FeSb2, (010) thin film, ~13 Å thick, outermost Sb replaced by P by PBEsol -> mean distance to the nearest neighbour 2.385 Å, height between the outermost atoms 10.41 Å, distance from a replaced site to the nearest atom of the rest of the film 2.135 Å
TaNb3CN3 (P4mm) by LDA -> volume 10.5 Å³ per atom
Ga2AlP3(11-20) (P3m1), t_film = 3.9 Å by HSE06@PBE -> calculated smallest direct gap 2.894 eV
CuPt-ordered Ga2AsSb (R3m), neutral Sb-on-As antisite, 28-atom cell, from the pure elements by PBE (remark: doubtful: it includes the strain energy of another functional's geometry) -> formation energy 0.52 eV
3R-AgGaO2 by WC -> volume 12.1 Å³ per atom; vs experimental value: AgGaO2 (Pna21): volume 13.59 Å³/atom (293 K, diffraction)
1T-SnSe2 (P-3m1) by PBE+rVV10L (remark: doubtful: it includes the strain energy of another functional's geometry) -> formation energy -0.36 eV per atom; vs experimental value: formation enthalpy -121.34 kJ/mol, or -0.41919 eV/atom
Sc2InAl2N5 (R3m), O_{N} defect (site 1 of 5), with 6.67% oxygen by PBE -> lattice constant a 3.105 Å, lattice constant c 38.11 Å, mean distance from the doped site to its 6 nearest neighbours 2.244 Å, change in volume per atom -0.007 %
Re2Ni4GaAl (C2/m), (100) surface, 10.6 Å film by LDA (remark: doubtful: it includes the strain energy of another functional's geometry) -> surface energy 2.92 J/m²